{"formula": "CdCaBaO3", "sg": "#63", "xc": "r2SCAN+D3(BJ)", "remark": "doubtful: it includes the strain energy of another functional's geometry", "enthalpy of formation [eV atom⁻¹]": -2.28}
{"formula": "Sn2CaS3", "sg": "#164", "case": "on the lattice of CaSn2Se3", "xc": "DD-RSH-CAM", "calculated Eg (direct) [eV]": 1.162}
{"formula": "GaTaO4", "sg": "Cmmm", "xc": "PBEsol", "bulk elastic modulus [GPa]": 207}
{"formula": "MnP-type PtGe", "sg": "Pnma", "xc": "r2SCAN", "longest Ge–X distance (X = first-shell neighbor) [Å]": 2.685}
{"formula": "Rh2O3(II)-type gallia", "measured": "Ga2O3 (hexagonal): density = 6440 kg/m³", "xc": "PBEsol", "lattice parameter a [Å]": 7.356, "b lattice parameter [Å]": 5.013, "cell parameter along the c axis [Å]": 5.122, "ρ [g/cm^3]": 6.592, "mean NN distance [Å]": 1.942}
{"formula": "thortveitite (scandium disilicate)", "case": "+3% biaxial strain in the (100) plane", "xc": "PBEsol", "average of the two in-plane principal stresses (tension taken as positive) [GPa]": 7.155}
{"formula": "Ir3Cr", "sg": "#221", "case": "-0.75% biaxial strain in the (110) plane", "xc": "r2SCAN", "ρ [g/cm^3]": 19.15, "mean NN distance [Å]": 2.671, "distance from chromium to the closest atom in its first coordination shell [Å]": 2.671, "longest Cr–X distance (X = first-shell neighbor) [Å]": 2.701, "strain along the (110) plane normal [%]": 0.368}
{"formula": "CdZnHgMgTe4", "sg": "#8", "case": "-2% biaxial strain in the (010) plane", "xc": "HSE06", "calculated Eg (direct) [eV]": 1.398, "elastic strain energy [meV/atom]": 5.528, "average of the two in-plane principal stresses (tension taken as positive) [GPa]": -1.308}
{"formula": "Lu2SiO5 (lutetium orthosilicate)", "sg": "#15", "xc": "HSE06", "enthalpy of formation [eV atom⁻¹]": -3.26}
{"formula": "TiZnNi6", "sg": "Cmmm", "xc": "r2SCAN+rVV10", "volume per atom [Å³ per atom]": 11.1}
{"formula": "Sc2SeS", "sg": "#194", "xc": "HSE06", "remark": "without LO-TO splitting", "ω_max(Γ) [cm^-1]": 368}
{"formula": "Cu2Pt3", "sg": "#166", "case": "at 12 GPa", "xc": "r2SCAN", "volumetric strain [%]": -4.579}
{"formula": "LiAgTe", "sg": "F-43m", "xc": "LDA", "volume per atom [Å³ per atom]": 21.2}
{"formula": "AlLi2O2F", "sg": "#164", "xc": "LDA", "calculated energy gap [eV]": 6.98}
{"formula": "GeBi2Te4", "sg": "#166", "case": "-0.5% uniaxial strain along [0001]", "measured": "unstrained GeBi2Te4 (R-3m): highest zone-centre phonon = 152 cm⁻¹ (single crystal, 300 K, Raman scattering)", "xc": "rVV10", "remark": "without LO-TO splitting", "ω_max(Γ) [cm^-1]": 140}
{"formula": "ZrVCN", "sg": "#160", "xc": "rVV10", "enthalpy of formation [eV atom⁻¹]": -0.99}